When the PtCu6 (10-17) surface (R-3m) is calculated with DFT-r2SCAN, the work function Φ is 4.83 eV.
When melilite-type Sr2ZnGe2O7 is calculated with DFT-r2SCAN, the ρ_calc is 4.67 g/cc, the E_hull (compound itself excluded from the hull) is -19 meV per atom and the energy of cohesion is 5.12 eV per atom.
We ran DFT-r2SCAN on GdMg (P4/mmm) and found that its cell volume per atom is 28.3 Å^3/atom. When GdMg (Pm-3m) is measured, the volume is 27.96 Å³/atom (diffraction).
We ran r²SCAN+U on Li3MnCr2O6 (P-1) and found that its bulk modulus is 126 GPa.